First-principles data

formula	symmetry	case	functional	remark	result	experimental value
Ti3IrNi3Si5	R3m, no. 160	(0001) plane strained biaxially by -1%	DFT (r2SCAN)	-	N(E) within ~0.4 eV of EF 0.418 states/eV per atom; ΔE vs. the undeformed cell 2.761 meV atom⁻¹; ⟨σ∥⟩ (tension positive) -2.750 GPa	-
Co3PtNi2	I41/amd, no. 141	-	DFT (r2SCAN)	-	N(E) within ~0.4 eV of EF 0.832 states/eV per atom; spin polarization ratio near the Fermi energy -69.79 %; largest on-site spin moment 1.977 μ_B	-
Ta2MoSi2C5	P3m1	P3m1 order with 43% unlike pairs	hybrid DFT (HSE06)	-	N(E) within ~0.4 eV of EF 0.328 states/eV per atom	-
Ca3CoNb2O9	P-3m1, no. 164	-	DFT-PBEsol	-	N(E) within ~0.4 eV of EF 0.244 states/eV per atom; spin polarization ratio near the Fermi energy -64.32 %; largest on-site spin moment 2.567 μ_B	-
ScMnGe	Pnma, no. 62	-	vdW-DF-cx	-	N(E) within ~0.4 eV of EF 0.825 states/eV per atom; largest on-site spin moment 2.409 μ_B	-
V2Sn3Se10	P-3m1, no. 164	-	rVV10	-	N(E) within ~0.4 eV of EF 0.497 states/eV per atom; spin polarization ratio near the Fermi energy 66.55 %; largest on-site spin moment 1.456 μ_B	-
Pb2SnNb3O9	Cmmm, no. 65	-	DFT-PBEsol	-	N(E) within ~0.4 eV of EF 0.366 states/eV per atom	-
MnRh	Pm-3m, no. 221	spiral magnetic structure, 120° turn angle	DFT-PBEsol	-	N(E) within ~0.4 eV of EF 0.971 states/eV per atom; largest on-site spin moment 3.392 μ_B; E − E(FM start) 2.996 meV per Mn atom	MnRh (tetragonal CuAu (L1_0) type, P4/mmm): ordered moment 2.3 μB (for Mn, 77 K, neutron diffraction)
cadmium tin diarsenide	Ama2, no. 40	(001) plane strained biaxially by -1.5%	DFT (r2SCAN)	-	N(E) within ~0.4 eV of EF 0.097 states/eV per atom; ΔE vs. the undeformed cell 2.842 meV atom⁻¹; ⟨σ∥⟩ (tension positive) -1.008 GPa	-
TaMoCo5Pt	C2, no. 5	-	DFT-PBEsol	-	N(E) within ~0.4 eV of EF 0.837 states/eV per atom; spin polarization ratio near the Fermi energy -9.29 %; largest on-site spin moment 0.521 μ_B; energy per atom referenced to the Amm2 atomic arrangement -2.483 meV atom⁻¹	-
LiAgCu4Ga2S8	Amm2, no. 38	-	DFT (r2SCAN)	-	N(E) within ~0.4 eV of EF 0.644 states/eV per atom	-
TaMn2S6	C2/m	spins ferromagnetic	MS-PBEl	-	N(E) within ~0.4 eV of EF 0.329 states/eV per atom; spin polarization ratio near the Fermi energy -64.15 %; largest on-site spin moment 2.721 μ_B	-
ZrCr6Ge6	P6/mmm	-2.25% uniaxial strain along [0001]	SCAN	-	N(E) within ~0.4 eV of EF 0.742 states/eV per atom	-
Al3B3Sb4As2	P3m1, no. 156	(0001) plane strained biaxially by -0.8%	r2SCAN+SOC	-	N(E) within ~0.4 eV of EF 0.089 states/eV per atom; ΔE vs. the undeformed cell 1.451 meV atom⁻¹; ⟨σ∥⟩ (tension positive) -1.324 GPa	-
CuMoO4-III	P-1	-	AM05	-	N(E) within ~0.4 eV of EF 0.408 states/eV per atom; largest on-site spin moment 0.002 μ_B	-
BiCo2F9	P321, no. 150	-	optB88-vdW	-	N(E) within ~0.4 eV of EF 0.719 states/eV per atom; spin polarization ratio near the Fermi energy -49.38 %; largest on-site spin moment 2.852 μ_B	-
NbMoTe4	P-3m1, no. 164	(0001) plane strained biaxially by +1%	GAM	-	N(E) within ~0.4 eV of EF 0.473 states/eV per atom	-
ZnCd3Ta2Pd18	I4mm	-	hybrid DFT (HSE06)	-	N(E) within ~0.4 eV of EF 0.413 states/eV per atom	-
Ru2Co8In5Ga	I4/mmm, no. 139	-	DFT (r2SCAN)	-	N(E) within ~0.4 eV of EF 0.591 states/eV per atom; spin polarization ratio near the Fermi energy -23.07 %; largest on-site spin moment 1.816 μ_B	-
Hf8NiGe3	P422, no. 89	-	DFT (r2SCAN)	-	N(E) within ~0.4 eV of EF 0.745 states/eV per atom	-
vanadium(IV) selenide	P-3m1, no. 164	opposite spins on successive (10-10) layers	rev-vdW-DF2	-	N(E) within ~0.4 eV of EF 0.689 states/eV per atom; largest on-site spin moment 0.000 μ_B; energy relative to the ferromagnetically initialized configuration 2.73 meV per V atom	-
monoclinic molybdenum(IV) telluride	-	0.5 GPa	rev-vdW-DF2	-	N(E) within ~0.4 eV of EF 0.388 states/eV per atom	-
Nb3Ru5Ni4	Pmmm, no. 47	-	r2SCAN+rVV10	-	N(E) within ~0.4 eV of EF 0.766 states/eV per atom	-
BaIn	Pm-3m, no. 221	-	DFT (r2SCAN)	-	N(E) within ~0.4 eV of EF 0.722 states/eV per atom; energy relative to the P-1 phase 57.04 meV atom⁻¹	-
hematophanite-type Pb4Fe3O8Br	-	3 GPa	DFT (r2SCAN)	-	N(E) within ~0.4 eV of EF 0.174 states/eV per atom; spin polarization ratio near the Fermi energy -64.11 %; largest on-site spin moment 4.085 μ_B	Pb4Fe3O8Br (P4/mmm) at ambient pressure: ordered moment 4.01 μB (for Fe, 10 K, neutron powder diffraction)
BaVMnP2	F222	-	DFT (r2SCAN)	not the ground state; doubtful: the cell isn't fully relaxed	N(E) within ~0.4 eV of EF 0.359 states/eV per atom; spin polarization ratio near the Fermi energy -63.42 %; largest on-site spin moment 3.650 μ_B; energy per atom referenced to the I-4m2 atomic arrangement 30.22 meV atom⁻¹	-
VMo2PtSe8	P2/m, no. 10	-	r2SCAN+rVV10	-	N(E) within ~0.4 eV of EF 0.477 states/eV per atom; spin polarization ratio near the Fermi energy 26.97 %; largest on-site spin moment 1.599 μ_B	-
HfZr3SiC2	Cmcm, no. 63	-	DFT (r2SCAN)	-	N(E) within ~0.4 eV of EF 0.430 states/eV per atom	-
Nb2W2S7Se	P3m1, no. 156	sheared by +3.6% between the [1-100] and [0001] axes	GFN1-xTB (tight binding)	-	N(E) within ~0.4 eV of EF 0.550 states/eV per atom	-
GaVSe4	Pnc2, no. 30	-	DFT (r2SCAN)	-	N(E) within ~0.4 eV of EF 0.534 states/eV per atom; isotropic shear modulus μ (Hill approximation) 29.43 GPa; polycrystalline Young's modulus (Hill) 77.90 GPa; Poisson's ratio (Voigt–Reuss–Hill average) 0.323; speed of sound (longitudinal, polycrystalline) 4.422 km/s; polycrystalline shear wave velocity 2.260 km/s	-
PtSe2O6F2	P-3, no. 147	-	r2SCAN+rVV10	-	N(E) within ~0.4 eV of EF 0.359 states/eV per atom	-
Hf6ZrTiN2	P4/mmm	P4/mmm order with 33% unlike pairs	HSE03	-	N(E) within ~0.4 eV of EF 0.760 states/eV per atom	-